DFT results

Within OFR2, Zr₄NiCu intermetallic (P4/mmm, #123) is found to have a theoretical E_gap of 0.0 eV.

Within hybrid DFT (HSE06), MnO (Cmc21) (-1% biaxial strain in the (001) plane) is found to have a longest center-to-vertex distance in the Mn coordination polyhedron of 2.045 Å and a relative change in the (001) interplanar spacing of 1.085 %.

AcAlLi₂STe₃ (Cm, #8) was studied in DFT (PBEsol), where its formation energy equals -1.1 eV/atom.

CdIn₄P₄Se (R3m, #160) was studied in RS-DDH+SOC, where its theoretical lowest direct bandgap equals 1.040 eV.

Within DFT (PBEsol), LaAlS2 (P21/m) is found to have a v_t (polycrystal) of 3.139 km s⁻¹ and a θ_D^el of 377.1 K.

VW₂ intermetallic (C2/m, #12) was studied in DFT (r2SCAN), where its average DOS within approximately ±0.2 eV of the Fermi level equals 0.504 states/eV per atom.

Ga4AlBN6 (R3) (at 2 GPa) was studied in r2SCAN+D4, where its volume equals 10 Å³ per atom.

FrScTe2 (P63/mmc) was studied in DFT (r2SCAN), where its theoretical lowest direct bandgap equals 1.568 eV.

Within DFT (PBEsol), the barium strontium copper arsenide BaSrCu₂As₂ (P3̄m1, #164) is found to have a C33 of 85.65 GPa, a C44 of 37.77 GPa, a ν_VRH of 0.233, a longitudinal wave velocity of the polycrystalline aggregate of 4.375 km s⁻¹, a v_t (polycrystal) of 2.581 km s⁻¹ and a θ_D^el of 299.9 K.

the scandium barium tin oxide Sc₂BaSnO₆ (R3, #146) (constrained to the Sc₂PbSnO₆ lattice) was studied in DFT (PBEsol), where its theoretical lowest direct bandgap equals 3.098 eV.

Within DFT (PBEsol), the magnesium zinc oxide MgZn₂O₃ (I4̄m2, #119) (-2.25% biaxial strain parallel to (110), zero out-of-plane strain) is found to have a theoretical E_gap of 1.4 eV. Measurements on MgZn2O3 (alloy, P63mc) find a band gap of 3.99 eV (film, optical transmission).

Within DFT (PBEsol), the lithium cadmium gallium telluride LiCd₂GaTe₄ (I4̄2m, #121) (pressure: 6 GPa) is found to have a softest optical mode frequency at q = 0 (negative if unstable) of 14.16 cm-1, an ε_∞ (isotropic average) of 8.180 and a n_avg (long-wavelength limit, mean over directions) of 2.860.

Al₂N₄SiZn (I4̄2m, #121) was studied in hybrid DFT (HSE06), where its theoretical lowest direct bandgap equals 4.758 eV.

the barium strontium indium oxide BaSr₂In₄O₉ (R32, #155) was studied in MACE-MPA-0+D3(BJ) (machine-learned potential), where its volume equals 15 Å³ per atom.

Within AM05, MgIn₃ intermetallic (I4/mmm, #139) (constrained to the TiIn₃ lattice) (remark: without LO-TO splitting) is found to have a highest phonon wavenumber at q = 0 (without LO–TO splitting) of 239 cm-1.

Within DFT (r2SCAN), BrCl₃KRbTl₂ (Pm, #6) is found to have a formation energy of -1.7 eV/atom.